CoZrSi2 [Pmn21] | LDA | formation energy: -0.77 eV per atom
Mg₂Cd₃Te₅ [#160], uniaxial strain ε = +1% along [0001] | GGA-PBEsol | computed smallest direct gap: 1.083 eV; vs measured: Cd0.6Mg0.4Te (alloy, F-43m): band gap = 2.35 eV (film, 5 K)
MoFeIr₂B₂ [#31] | PW91 (remark: doubtful: it includes the strain energy of another functional's geometry) | formation energy: -0.22 eV per atom
MnCl₂ (manganese(II) chloride) [#12] | rVV10 | bulk modulus: 26 GPa; vs measured: MnCl2 (R-3m): bulk modulus = 17.8 GPa
Sr₂TiZrS₆ [#123] | GGA-PBEsol | density of states within about 0.2 eV of the Fermi level: 0.163 states/eV per atom
NiGa₂S₄ (nickel gallium sulfide) [#12], uniaxial strain ε = +0.5% along [010] | rev-vdW-DF2 | magnetic moment: 0.00 μB per atom
Ba₄Hf₃ZrS₁₂ [#2], uniaxial [001] strain of -3%, laterally clamped | HSE06@PBE | computed smallest direct gap: 2.107 eV
LiYCu4 [F-43m], -1.5% uniaxial strain along [110] | GGA-PBEsol | density of states within about 0.2 eV of the Fermi level: 0.600 states/eV per atom | energy relative to the unstrained cell: 0.729 meV/atom | uniaxial stress, positive in tension: -1.309 GPa
NaLiNb2O6 [R3], at 12 GPa | GGA-PBE | volume: 10.7 Å³ per atom
Ce₂SrPbO₆ [#146], -2% biaxial strain parallel to (112̄0) | GGA-PBEsol | hole mass (harmonic mean over directions): 3.237 m_e | energy relative to the unstrained cell: 6.078 meV/atom | mean in-plane stress, positive in tension: -2.850 GPa
V₆SnGe [#187] | PET-OMAD-S (machine-learned potential) | lowest optical phonon at the zone centre (negative if imaginary): 48.15 cm⁻¹
Sr₂HfSnO₆ [#83], constrained to the Sr₂HfPbO₆ lattice | HSE06@PBE | computed smallest direct gap: 4.837 eV
FeCo₂Ni [#47] | GGA-PBEsol | formation energy: 0.03 eV per atom
tetragonal lead titanate | HSE | computed smallest direct gap: 3.817 eV
RuNiSi₂ [#4], +0.8% biaxial strain parallel to (100) | GGA-PBE | volume: 12.4 Å³ per atom
YTaO₄ (yttrium tantalate) [#115] | GGA-PBEsol | lowest optical phonon at the zone centre (negative if imaginary): -157.4 cm⁻¹ | mean electronic relative permittivity: 5.922 | long-wavelength refractive index (mean over directions): 2.433 | birefringence (extraordinary less ordinary index): -0.262
In₄NPAs₂ [#6], uniaxial strain ε = +1.2% along [010] | GFN1-xTB (tight binding) | energy relative to the unstrained cell: 0.668 meV/atom | uniaxial stress, positive in tension: 0.728 GPa
wurtzite GaAs [P63mc] | GGA-PBEsol (remark: without LO-TO splitting) | highest zone-center phonon: 268 cm⁻¹; vs measured: GaAs (P63mc): highest zone-centre phonon = 267 cm⁻¹ (nanostructure, Raman scattering at room temperature)
Na₂PdC₂ [#164] | GGA-PBEsol | volume: 17.9 Å³ per atom
KHgI3 [Pm-3m] | r²SCAN | density of states within about 0.2 eV of the Fermi level: 0.236 states/eV per atom
CuFeSe₂ (copper iron selenide) [#166], starting from the R3̄m structure | GGA-PBEsol | volume: 15.8 Å³ per atom; vs measured: CuFeSe2 (P-42c): volume = 21.12 Å³/atom (diffraction)
Ba₃ZrNb₂O₉ [#123] | GGA-PBEsol | density of states within about 0.4 eV of the Fermi level: 0.177 states/eV per atom
zinc-blende InP [F-43m], -1% uniaxial strain along [111] | GGA-PBEsol (remark: without LO-TO splitting) | highest zone-center phonon: 299 cm⁻¹; vs measured: unstrained InP (zinc blende (B3), F-43m): highest zone-centre phonon = 306.9 cm⁻¹ (confocal micro-Raman)
BiMn₂ScO₆ [#146], biaxially strained by -2.4% in the (0001) plane, cell otherwise fixed | GGA-PBE | mean distance to the nearest neighbour: 2.014 Å | shortest distance from Bi to its first shell of neighbours: 2.328 Å | longest distance from Bi to its first shell of neighbours: 2.417 Å